- rhombohedral BaPb2As2 (R-3m): rev-vdW-DF2 mean atomic volume 32.1 Å³ per atom
- KRuP (P4/nmm): r2SCAN+rVV10 mean atomic volume 27.1 Å³ per atom
- orthorhombic CrO2 (Pnma): r2SCAN+U mean atomic volume 10.4 Å³ per atom [lab value: CrO2 (P42/mnm): volume 9.50 Å³/atom (diffraction)]
- cubic MgAgBi (F-43m): r2SCAN+rVV10 mean atomic volume 24.4 Å³ per atom
- tetragonal FeWO4Cl (P4/nmm): HSE06+D3 mean atomic volume 16.4 Å³ per atom
- LiCdFeF6 (P-31c): r2SCANh mean atomic volume 12.0 Å³ per atom
- tetragonal CeNiBC (P4/nmm): r2SCAN meta-GGA mean atomic volume 12.6 Å³ per atom
- monoclinic SnSbSe (C2/m): r2SCAN+rVV10 mean atomic volume 31.8 Å³ per atom
- cubic Co9S8 (Fm-3m): r2SCAN meta-GGA mean atomic volume 13.5 Å³ per atom [lab value: volume 14.39 Å³/atom (diffraction)]
- orthorhombic Mn2Pd3 (Cmmm): r2SCAN meta-GGA mean atomic volume 14.8 Å³ per atom
- monoclinic Al4HfO8 (C2/m): r2SCAN meta-GGA mean atomic volume 10.7 Å³ per atom
- tetragonal RhSn2 (I4/mcm): r2SCAN meta-GGA mean atomic volume 19.7 Å³ per atom [lab value: volume 19.25 Å³/atom (diffraction)]
- YAl7N8 (Cm): r2SCAN meta-GGA mean atomic volume 11.3 Å³ per atom
- TlInS2 (R-3m): r2SCAN meta-GGA mean atomic volume 24.2 Å³ per atom [lab value: volume 23.39 Å³/atom (diffraction)]
- Pb3CrO6 (Cmc21): r2SCAN meta-GGA mean atomic volume 17.3 Å³ per atom
- orthorhombic LiNiSn (Pnma): r2SCAN meta-GGA mean atomic volume 16.9 Å³ per atom
- tetragonal LiBeP (P4/nmm): r2SCAN meta-GGA mean atomic volume 13.0 Å³ per atom [lab value: volume 13.15 Å³/atom (diffraction)]
- tetragonal Sc4Fe3Ga16 (P4/mmm): r2SCAN meta-GGA mean atomic volume 16.3 Å³ per atom
- cubic ZrZn (Pm-3m): r2SCAN meta-GGA mean atomic volume 18.4 Å³ per atom [lab value: volume 18.56 Å³/atom (diffraction)]
- Nb3NiSi3 (C2/m): r2SCAN meta-GGA mean atomic volume 14.5 Å³ per atom
- monoclinic MnNiSi2 (P2_1): r2SCAN meta-GGA mean atomic volume 11.3 Å³ per atom
- MgFe(CO3)2 (R-3): r2SCAN meta-GGA mean atomic volume 9.5 Å³ per atom
- monoclinic Li2SnTe3 (Cc): r2SCAN meta-GGA mean atomic volume 32.9 Å³ per atom
- CaAl2O4 (P63): r2SCAN meta-GGA mean atomic volume 12.8 Å³ per atom [lab value: CaAl2O4 (P21/c): volume 12.73 Å³/atom (diffraction)]
- cubic CaZrF6 (Fm-3m): r2SCAN meta-GGA mean atomic volume 19.4 Å³ per atom
- rhombohedral Mg2GaSbO6 (R3): r2SCAN meta-GGA mean atomic volume 10.5 Å³ per atom
- CaTiTeO6 (P312): r2SCAN meta-GGA mean atomic volume 12.8 Å³ per atom
- hexagonal Ti2In (P6_3/mmc), no spin: r2SCAN meta-GGA mean atomic volume 18.4 Å³ per atom
- Ruddlesden–Popper Sr3V2O7 (I4/mmm): r2SCAN meta-GGA mean atomic volume 12.4 Å³ per atom
- ferberite (FeWO4): r2SCAN+U+rVV10 mean atomic volume 11.2 Å³ per atom [lab value: volume 11.13 Å³/atom (diffraction)]
- tetragonal ScAu8 (I4/mmm): r2SCAN meta-GGA mean atomic volume 17.8 Å³ per atom
- tetragonal Fe3Co4 (I4/mmm): r2SCAN meta-GGA mean atomic volume 11.3 Å³ per atom